Fe7Pb (I4/mmm) was studied in DFT-PBEsol, where its DOS within ~0.2 eV of EF equals 0.762 states/eV per atom, its spin polarisation in the vicinity of the Fermi level equals -20.25 %, its VRH shear modulus G equals 68.93 GPa, its Young's modulus (Voigt–Reuss–Hill average) equals 182.6 GPa, its c11 equals 283.2 GPa and its c12 equals 78.27 GPa.
Experiment gives TiO2 (anatase, I41/amd) a smallest direct gap of 3.98 eV (experiment quoted from earlier work). pyrite-type titanium(IV) oxide was studied in GW (G0W0@PBEsol), where its calculated min. direct gap equals 3.104 eV and its median optical transition energy equals 5.834 eV.
Within DFT-r2SCAN, IrRu8 (I4/mmm) (on the lattice of IrCu8) is found to have a calculated bandgap energy of 0.00 eV.
Within vdW-DF-C09, the Mg-Sc-Ir compound MgSc₂Ir (P4/mmm) (-0.5% biaxial strain parallel to (110)) is found to have a calculated bandgap energy of 0.00 eV.